Simulation summary

Ag2CoSn (P4/nmm) | GGA-PBEsol | volume per atom 16.0 Å^3/atom
zirconium titanium nitride Zr2Ti3N5 (I4/mmm), under biaxial strain of +1.5% in the (001) plane, other dimensions fixed | r²SCAN | density of states within about 0.2 eV of the Fermi energy 0.429 states/eV per atom
yttrium aluminum oxide YAl3O6 (R3), uniaxial strain ε = -3.6% along [0001] | LDA | ⟨ε_⊥⟩ 0.728 %
tungsten niobium carbide WNb2C3 (P-3m1) | GGA-PBE | calculated energy gap 0.00 eV
magnesium mercury oxide Mg4HgO5 (R-3m) | GGA-PBEsol (remark: doubtful) | reciprocal of the direction-averaged inverse hole effective mass 1.463 m₀
gallium aluminum oxide GaAlO3 (Pm-3m) | GGA-PBEsol | density ρ 5.006 g/cm³ | mean nearest-neighbor separation 1.968 Å | a-axis lattice constant 3.634 Å | average nearest-neighbor distance at the 12-coordinate Ga site 2.570 Å
SnSiO4 (P-3m1) | SevenNet-0 (machine-learned potential) | formation energy from the elements -1.86 eV per atom
RuC2 (Pmmn) | GGA-PBEsol | calculated energy gap 0.00 eV
nickel zinc oxide Ni7ZnO8 (Amm2) | PBE+U | total magnetic moment per atom 0.12 μB/atom
Zn6TeSe5 (R32) | MACE-MPA-0 (machine-learned potential) (remark: without LO-TO splitting) | highest phonon wavenumber at q = 0 (without LO–TO splitting) 174 1/cm
MgS (P63mc) | LDA (remark: without LO-TO splitting) | highest phonon wavenumber at q = 0 (without LO–TO splitting) 402 1/cm; vs experiment: MgS (Fm-3m): highest zone-centre phonon = 240 cm⁻¹ (infrared spectroscopy)
rhodium germanide RhGe (P63mc) | GGA-PBE | density of states within about 0.2 eV of the Fermi energy 0.519 states/eV per atom | E − E(Pm-3m) 307.3 meV per atom
manganese bismuth sulfide MnBi2S4 (R-3m) | LDA | reciprocal of the direction-averaged inverse hole effective mass 0.465 m₀ | maximum site-projected spin moment 4.272 Bohr magnetons
Ba2CuTeSe6 (I4/m), at 1.5 gigapascals | PET-OMat-S (machine-learned potential) | volume per atom 28.3 Å^3/atom
lithium gallium selenide LiGaSe2 (Ama2) | PET-OMat-S+D3(BJ) (machine-learned potential) | compression modulus 40 GPa
cobalt zinc oxide CoZnO2 (Cm), -1.5% equibiaxial strain in (001) | GGA-PBEsol | longest center-to-vertex distance in the O coordination polyhedron 1.978 Å | strain perpendicular to the (001) plane 1.416 %
rubidium chromium lead oxide RbCrPbO4 (Pnma) | PBE+U | maximum site-projected spin moment 1.030 Bohr magnetons
CoPdSi (F-43m) | SCAN | density of states within about 0.2 eV of the Fermi energy 0.533 states/eV per atom | ⟨v_F⟩ 5.306 10⁵ m/s
lithium tantalum niobium oxide Li2TaNbO6 (R3) | GGA-PBEsol | calculated E_g (direct) 3.603 eV
lanthanum manganese iron oxide La2MnFeO6 (R-3) | PET-OMat-S (machine-learned potential) (remark: not the ground state; without LO-TO splitting) | highest phonon wavenumber at q = 0 (without LO–TO splitting) 565 1/cm
zirconium iridium boride ZrIr3B2 (P6/mmm) | GGA-PBE | formation energy from the elements -0.58 eV per atom
In2BSb3 (I-4m2) | GGA-PBE | density of states within about 0.2 eV of the Fermi energy 0.135 states/eV per atom
yttrium aluminum nitride YAl5N6 (R32) | LDA | volume per atom 10.7 Å^3/atom
vacancy-ordered double perovskite Cs2SnBr6 (Fm-3m) | GGA-PBEsol (remark: doubtful) | ε_s 6.8
GaBNP (P3m1), at 5 GPa | GGA-PBE | a-axis lattice constant 3.175 Å | unit cell dimension c 5.345 Å | density ρ 4.467 g/cm³ | mean nearest-neighbor separation 1.772 Å
WSe3 (Pm-3m) | r²SCAN (remark: doubtful: it includes the strain energy of another functional's geometry) | formation energy from the elements 0.23 eV per atom
Ca2FePO6 (Cmc21) | PBE+U | total magnetic moment per atom 0.00 μB/atom
platinum nickel silicide PtNi3Si4 (Pm) | GGA-PBE | density of states within about 0.2 eV of the Fermi energy 0.265 states/eV per atom
rutile VO2 (P42/mnm) | LDA | total magnetic moment per atom 0.00 μB/atom
orthorhombic ZnGeN2, +1.5% equibiaxial strain in (001) | LDA | electron effective mass 0.19 m₀
scandium indium nitride ScInN2 (P4/mmm) | HSE | calculated energy gap 1.65 eV
Ga2Al2PAs3 (P-4m2), -0.5% equibiaxial strain in (001) | GGA-PBEsol (remark: without LO-TO splitting) | highest phonon wavenumber at q = 0 (without LO–TO splitting) 422 1/cm